Computed values

1. Al8P5Sb3 (space group Amm2), phosphorus-site germanium (site 1 of 4), 1 out of 20: r²SCAN unit cell dimension a 4.037 Å, b 8.127 Å, c-axis lattice parameter 23.07 Å, doped-site bond distance d_avg, averaged over the 4 nearest neighbours 2.431 Å, relative change in volume per atom 0.380 %
2. AlNb4SiC2 (space group P-6m2), silicon-site indium, 1 out of 4: r²SCAN unit cell dimension a 3.145 Å, c-axis lattice parameter 13.50 Å, doped-site bond distance d_avg, averaged over the 6 nearest neighbours 2.810 Å, relative change in volume per atom 1.574 %
3. Ba2Lu2O5 (barium lutetium oxide) (space group Ima2), oxygen-site nitrogen (site 1 of 3), 1 out of 20: HSE06 unit cell dimension a 16.59 Å, b 6.320 Å, c-axis lattice parameter 6.153 Å, doped-site bond distance d_avg, averaged over the 2 nearest neighbours 2.217 Å, relative change in volume per atom 0.331 %
4. Ta5Cr intermetallic (space group Cmmm): r²SCAN unit cell dimension a 4.613 Å, b 13.70 Å, c-axis lattice parameter 3.225 Å
5. AlIn3As2Sb2 (space group Pm): r²SCAN unit cell dimension a 7.627 Å, b 4.409 Å, c-axis lattice parameter 7.659 Å
6. Fe15GaGe4 (iron gallium germanide) (space group P4/mmm), germanium-site silicon (site 2 of 2), 25% Si doping: r²SCAN unit cell dimension a 3.646 Å, c-axis lattice parameter 18.21 Å, doped-site bond distance d_avg, averaged over the 12 nearest neighbours 2.550 Å, relative change in volume per atom -1.113 %
7. Ti2Fe4AlGa intermetallic (space group Pmma), titanium-site hafnium (14-fold site), 12.5% Hf doping: r²SCAN (remark: doubtful: the cells may be in different spin or electronic states, so their differences needn't come from the stated change) unit cell dimension a 4.269 Å, b 5.669 Å, c-axis lattice parameter 8.547 Å, doped-site bond distance d_avg, averaged over the 14 nearest neighbours 2.751 Å, relative change in volume per atom 2.873 %
8. cubic perovskite BaNbO3 (space group Pm-3m), Zn substituting for Nb, 1 in 8: r²SCAN unit cell dimension a 4.099 Å, doped-site bond distance d_avg, averaged over the 6 nearest neighbours 2.132 Å, relative change in volume per atom -0.102 %
9. HfZrN2 (hafnium zirconium nitride) (space group P-6m2), hafnium-site lead, 1 out of 9: r²SCAN unit cell dimension a 3.191 Å, c-axis lattice parameter 5.478 Å, doped-site bond distance d_avg, averaged over the 6 nearest neighbours 2.501 Å, relative change in volume per atom 2.471 %
10. ZrW2MoN2 (space group P4mm): r²SCAN unit cell dimension a 3.034 Å, c-axis lattice parameter 8.413 Å
11. scheelite scandium vanadate, vanadium-site aluminum, 1 out of 8: r²SCAN unit cell dimension a 4.858 Å, c-axis lattice parameter 10.60 Å, doped-site bond distance d_avg, averaged over the 4 nearest neighbours 1.784 Å, relative change in volume per atom 0.107 %
12. Ca2ZrSnN4 (calcium zirconium tin nitride) (space group P2/m), calcium-site scandium (site 2 of 2), 1 out of 8: r²SCAN unit cell dimension a 5.744 Å, b 3.287 Å, c-axis lattice parameter 5.872 Å, doped-site bond distance d_avg, averaged over the 6 nearest neighbours 2.357 Å, relative change in volume per atom -1.561 %
13. CdPb2S2Se (space group I4/mmm), sulfur-site phosphorus, 5.56% P doping: r²SCAN unit cell dimension a 4.170 Å, c-axis lattice parameter 17.53 Å, doped-site bond distance d_avg, averaged over the 6 nearest neighbours 2.879 Å, relative change in volume per atom -0.560 %
14. Pd2CuIn intermetallic (space group P4/mmm): r²SCAN unit cell dimension a 4.061 Å, c-axis lattice parameter 3.696 Å
15. CuAuSn (space group I4/mmm), Li substituting for Cu, 1 in 10: r²SCAN unit cell dimension a 4.116 Å, c-axis lattice parameter 12.83 Å, doped-site bond distance d_avg, averaged over the 12 nearest neighbours 2.815 Å, relative change in volume per atom 0.162 %
16. AuBi intermetallic (space group Fm-3m): r²SCAN unit cell dimension a 5.885 Å, D_calc 13.23 g/cm³, average nearest-neighbour interatomic distance 2.943 Å, shortest interatomic contact 2.943 Å
17. gallium(II) sulfide (space group R-3m), gallium-site titanium, 1 out of 14: r²SCAN+D3(BJ) unit cell dimension a 3.609 Å, c-axis lattice parameter 23.08 Å, doped-site bond distance d_avg, averaged over the 4 nearest neighbours 2.414 Å, relative change in volume per atom 0.524 %
18. Li3CeSb2 (lithium cerium antimonide) (space group P-3m1): PBEsol unit cell dimension a 4.540 Å, c-axis lattice parameter 7.236 Å, D_calc 5.201 g/cm³, average nearest-neighbour interatomic distance 2.815 Å, shortest interatomic contact 2.715 Å
19. Ca3Co2O6 (calcium cobalt oxide) (space group R-3c): r²SCAN unit cell dimension a 9.029 Å, c-axis lattice parameter 10.40 Å; vs expt.: a = 9.07, c = 10.38 Å (powder X-ray diffraction)
20. WRh3 (space group P63/mmc), Sr substituting for Rh, 8.33% Sr: r²SCAN unit cell dimension a 5.633 Å, c-axis lattice parameter 4.413 Å, doped-site bond distance d_avg, averaged over the 12 nearest neighbours 2.869 Å, relative change in volume per atom 6.843 %
21. MgCdZn4S6 (space group R3m): r²SCAN unit cell dimension a 3.890 Å, c-axis lattice parameter 57.65 Å
22. Pd6Ag5Sn intermetallic (space group P2/m): r²SCAN unit cell dimension a 4.685 Å, b 6.024 Å, c-axis lattice parameter 7.003 Å
23. boron oxide-II: PBEsol unit cell dimension a 7.826 Å, b 4.624 Å, c-axis lattice parameter 4.134 Å, D_calc 3.090 g/cm³, average nearest-neighbour interatomic distance 1.427 Å, shortest interatomic contact 1.381 Å; vs expt.: a = 7.803 Å (XRD, on the paper's own axes), density = 3.11 g/cm³ (B2O3-II)
24. potassium tetrachloroaurate (space group P21/c), gold-site germanium (site 1 of 2), 1 out of 4: PBEsol unit cell dimension a 8.515 Å, b 6.492 Å, c-axis lattice parameter 12.18 Å, doped-site bond distance d_avg, averaged over the 4 nearest neighbours 2.269 Å, relative change in volume per atom -0.389 %